Computed values

Co4Nb3Ge2Si2 (Immm) was studied in DFT-PBEsol, where its ΘD (elastic) equals 525.9 K. CuIn2Bi (R3m) was studied in DFT-r2SCAN, where its ρ equals 8.431 g cm⁻³, its average distance from each atom to its closest neighbor equals 2.741 Å, its a equals 4.359 Å, its lattice constant c equals 18.03 Å and its mean distance d_avg of the 7 nearest atoms from the Cu site equals 2.743 Å. Zr3IrCoNiAl3 (P-62m) was studied in DFT-r2SCAN, where its average DOS within approximately ±0.4 eV of the Fermi level equals 0.480 states/eV per atom and its energy relative to the ordered P-6 structure equals 0.372 meV/atom. Within DFT-r2SCAN, germanium carbide (R3m) is found to have a ρ of 5.892 g cm⁻³, an average distance from each atom to its closest neighbor of 1.977 Å, an a of 3.228 Å, a lattice constant c of 71.39 Å and a mean distance d_avg of the 4 nearest atoms from the Ge site of 1.979 Å. NiCaPH (P6_3mc) was studied in MACE-MPA-0 (machine-learned potential), where its lowest zone-centre optic mode frequency (negative when imaginary) equals 74.78 cm⁻¹. RhCuAl3 (I4mm) was studied in DFT-PBEsol, where its average DOS within approximately ±0.2 eV of the Fermi level equals 0.387 states/eV per atom. Experimentally, Fe0.3Ni0.7 (alloy, Fm-3m) has a saturation moment per atom of 1.26 μB (magnetisation). Within DFT-PBEsol, Ni7Fe3 (C2/m) is found to have a magnetization M of 1.25 Bohr magnetons per atom. Nb2GaAlO8 (Cm) was studied in DFT-HSE06, where its calculated energy band gap equals 5.04 eV. Within DFT-r2SCAN, SrCsCO3F (P-6m2) (-2% biaxial strain in the (11-20) plane) (remark: doubtful) is found to have a hole effective mass (harmonic mean over directions) of 2.106 m_0. Within DFT-PBEsol, GaCd2LiSe3S (Cm) (Cm order with 50% unlike pairs) is found to have an atomic volume of 24.6 Å³/atom. Within DFT-PBEsol, ZnCu2CrN (P4/mmm) (-4.5% biaxial strain in the (001) plane, other dimensions held) is found to have an average distance from each atom to its closest neighbor of 2.009 Å, a shortest Cr–X distance (X in the first shell) of 1.874 Å and a maximum distance from Cr to its first-shell neighbors of 1.874 Å. calcium scandium oxide (Pnma) (+5.4% shear strain between [100] and [010]) was studied in MN12-SX, where its calculated energy band gap equals 5.48 eV. GeSn3O8 (P2/m) was studied in PET-OMat-S (machine-learned potential), where its atomic volume equals 11.9 Å³/atom. Within HSE12s, NiIr2 (P-3m1) (-0.75% biaxial strain in the (11-20) plane) is found to have a calculated energy band gap of 0.00 eV. Within r2SCAN+D3(BJ), carbon bisulfide (P4_2/mnm) is found to have a C33 of 8.52 GPa and a C44 of 3.48 GPa. Zr2Ca2N5 (P4/mmm) was studied in DFT-r2SCAN, where its average DOS within approximately ±0.2 eV of the Fermi level equals 0.484 states/eV per atom. Within DFT-HSE06, Mn2C (Pnnm) (spins up-up-down-down) is found to have an average DOS within approximately ±0.4 eV of the Fermi level of 0.340 states/eV per atom and a largest local spin magnetic moment μ_spin of 2.517 μ_B. Within DFT-r2SCAN, PtPd5La2Si (Cm) (on the lattice of Y2Pd5PtSi) is found to have an average distance from each atom to its closest neighbor of 2.499 Å and a mean distance d_avg of the 15 nearest atoms from the La site of 3.160 Å. Within DFT-r2SCAN, CdMgSSe (R3m) (+1.5% uniaxial strain along [0001]) is found to have an atomic volume of 25.9 Å³/atom. Ag3La3Si2Ge (P-62m) was studied in DFT-PBEsol, where its formation energy from the elements equals -0.59 eV atom⁻¹. KLiZnO2 (C2/m) (+2.4% uniaxial strain along [001]) was studied in SevenNet-l3i5 (machine-learned potential), where its atomic volume equals 13.6 Å³/atom. Within DFT-r2SCAN, W3Ti2Ta3 (Immm) is found to have a maximum distance from W to its first-shell neighbors of 2.811 Å. Within MS-PBEl, AlCr5Ti6 (Immm) (remark: doubtful: it includes the strain energy of another functional's geometry) is found to have a formation energy from the elements of 0.03 eV atom⁻¹. PdPt3S8 (R-3m) was studied in rMS-RPBEl (remark: doubtful), where its hole effective mass (harmonic mean over directions) equals 1.858 m_0.